Within r2SCAN+rVV10, Ag2TeSe2S in Cc is found to have a cell volume per atom of 23.0 Å³/atom.

Ca2NiSn2 in Pmmn was studied in r2SCAN meta-GGA, where its cell volume per atom equals 24.8 Å³/atom.

Ba2PtF6 in Cmce was studied in r2SCAN meta-GGA, where its cell volume per atom equals 18.4 Å³/atom.

Within r2SCAN+rVV10, C9H13ClCuN2O3 in P21 is found to have a cell volume per atom of 9.3 Å³/atom.

Within r2SCAN meta-GGA, La6Si7Br3 in Pmmn is found to have a cell volume per atom of 26.3 Å³/atom.

Within r2SCAN meta-GGA, VRu6Si5 in Cmmm is found to have a cell volume per atom of 12.5 Å³/atom.

Within r2SCAN+rVV10, K3Er3SnS8 in R-3m is found to have a cell volume per atom of 26.1 Å³/atom.

Tb3NiGe2 in Pnma was studied in r2SCAN meta-GGA, where its cell volume per atom equals 22.4 Å³/atom.

Within r2SCAN+rVV10, C13H11FO4 in P-1 is found to have a cell volume per atom of 9.3 Å³/atom.

Experimentally, PbSiO3 (P2/c) has a volume of 14.79 Å³/atom (diffraction). PbSiO3 in P2/c was studied in r2SCAN meta-GGA, where its cell volume per atom equals 15.0 Å³/atom.

KSrPSe4 in P21/m was studied in r2SCAN+rVV10, where its cell volume per atom equals 29.1 Å³/atom.

Sn2TeSe2 in R-3m was studied in r2SCAN+rVV10, where its cell volume per atom equals 27.7 Å³/atom.